Computed values

Formula	Symmetry	Case	measured	Theory	Remark	Result
KSF	Fm-3m, cubic	-	optical gap = 9.6 eV (powder, 7.3 K, exciton peak in synchrotron VUV luminescence excitation spectrum)	GGA-PBE	-	calculated smallest direct gap 8.162 eV
BiHfCaSrO6	F-43m, cubic	-	-	GGA-PBEsol	-	calculated Eg 0.00 eV
wurtzite mercury(II) telluride	-	biaxially strained by -0.75% in the (11-20) plane	HgTe (zinc blende, F-43m): highest zone-centre phonon = 116 cm⁻¹ (film, 1.5 K, resonant Raman scattering)	GGA-PBEsol	without LO-TO splitting	highest Γ-point phonon frequency 137 cm^-1
MnPtNi2	Pmm2	-	-	SevenNet-0 (machine-learned potential)	-	volume 12.6 Å³/atom
AlGa2As3	P3m1, trigonal	-	-	rVV10	-	calculated smallest direct gap 0.265 eV
B2 CdAu	Pm-3m	-	-	GGA-PBEsol	-	DOS within ~0.2 eV of EF 0.248 states/eV per atom
ordered GaP0.5As0.5	Cm, monoclinic	-1.6% [001] uniaxial strain	-	GLLB-SC	-	orientationally averaged effective hole mass (harmonic average) 0.223 m₀
Ga4Pt4YLa	P4mm, tetragonal	biaxially strained by +1% in the (001) plane	-	r²SCAN	-	volume 19.0 Å³/atom
ZnSc2O4	Fd-3m	-	-	revPBE	-	orientationally averaged effective hole mass (harmonic average) 0.965 m₀
MnCdS2	P3m1, trigonal	-	-	PBE+U	not the ground state	maximum site-projected spin moment 4.254 μ_B
CdGeBr6	R3, rhombohedral	-	-	PBE+D3(BJ)	-	effective mass of electrons 0.54 m₀
Zn5MgS6	Cm, monoclinic	at a pressure of 4 GPa	-	GGA-PBE	-	longest Mg–X distance (X = first-shell neighbor) 2.406 Å; volume change -5.226 %
GeSi3C3Sn	P3m1, trigonal	at a pressure of 6 GPa	-	GFN1-xTB (tight binding)	-	DOS within ~0.2 eV of EF 0.367 states/eV per atom
ordered Sn0.1Si0.4Ge0.5	I-4m2, tetragonal	biaxially strained by -1.5% in the (001) plane	-	GGA-PBE	doubtful	effective mass of electrons 0.27 m₀
ordered Sn0.5Ge0.5O2	Cmmm, orthorhombic	biaxially strained by -1% in the (001) plane	-	DFT-LDA	-	strain energy per atom 2.344 meV per atom; average in-plane stress (tensile positive) -3.715 GPa
SnZrO4	Pnc2, orthorhombic	-	-	GGA-PBE	-	volume 12.6 Å³/atom
AlB3N2Sb2	Cm, monoclinic	-	-	TPSS	-	DOS within ~0.2 eV of EF 0.212 states/eV per atom
Al3B5P8	P3m1, trigonal	-	-	PBE+D3(BJ)	-	density ρ 2.579 g cm⁻³; ⟨dNN⟩ 2.039 Å; cell parameter a 3.246 Å; c-axis length 27.02 Å; d_avg (P site to first-shell neighbours) 2.114 Å
antimony(III) iodide	P63, hexagonal	-2.4% [11-20] uniaxial strain	-	rev-vdW-DF2	-	orientationally averaged effective hole mass (harmonic average) 4.161 m₀; strain energy per atom 1.707 meV per atom; σ_uniaxial (tensile > 0) -0.546 GPa
tetragonal barium dioxide	I4/mmm, tetragonal	biaxially strained by +2% in the (110) plane	unstrained BaO2 (I4/mmm): a = 3.802, c = 6.779 Å (diffraction); unstrained BaO2 (tetragonal, I4/mmm): density = 5.43 g/cm³	GGA-PBE	-	cell parameter a 3.850 Å; c-axis length 7.062 Å; density ρ 5.375 g cm⁻³; ⟨dNN⟩ 1.929 Å; shortest Ba–X distance (X in the first shell) 2.779 Å; longest Ba–X distance (X = first-shell neighbor) 2.866 Å
ordered Cs0.5Rb0.5	P4/mmm, tetragonal	biaxially strained by -2.4% in the (001) plane	-	AM05	-	DOS within ~0.2 eV of EF 1.012 states/eV per atom; average vF 4.798 10⁵ m/s
TiCa3CAs2	P-6m2, hexagonal	at a pressure of 4 GPa	-	GGA-PBE	not the ground state	volume 21.8 Å³/atom
bcc gold	-	-	-	DFT-LDA	-	average vF 14.35 10⁵ m/s; C11 183.0 GPa; C12 193.8 GPa; C44 75.48 GPa
PbSi5N8	R-3m, rhombohedral	biaxially strained by +1.5% in the (0001) plane	-	GGA-PBE	-	average in-plane stress (tensile positive) 8.485 GPa
Ga2AlP2Sb	Imm2	-	-	GGA-PBEsol	-	volume 22.8 Å³/atom
In5BN6	Pmm2, orthorhombic	-	-	MACE-MPA-0 (machine-learned potential)	-	lowest zone-center optical phonon frequency (negative if imaginary) -512.6 cm^-1
CuCrTe2	P-4m2	-	-	GGA-PBEsol	-	net spin moment 0.75 μB per atom
Cu2O	Pn-3m	-3% uniaxial strain along [111]	unstrained Cu2O (Pn-3m): highest zone-centre phonon = 79 meV (Γ4- (Γ15-) mode)	PET-OMat-S (machine-learned potential)	without LO-TO splitting	highest Γ-point phonon frequency 623 cm^-1
Sn3ZnO4	P4mm, tetragonal	at a pressure of 1.5 GPa	-	rVV10	-	volume 17.2 Å³/atom
magnesium germanium nitride	P3m1, trigonal	-	-	SevenNet-l3i5 (machine-learned potential)	-	K0 136 GPa
ordered W0.5Mo0.5S2	Pmma, orthorhombic	at a pressure of 3 GPa	-	PBE+D3(BJ)	-	volume 16.6 Å³/atom
ScInO3	R32, rhombohedral	-	-	GGA-PBE	-	lowest zone-center optical phonon frequency (negative if imaginary) 148.5 cm^-1; mean clamped-ion dielectric constant 4.772; n∞ (orientational average) 2.185; birefringence (ne − no) -0.081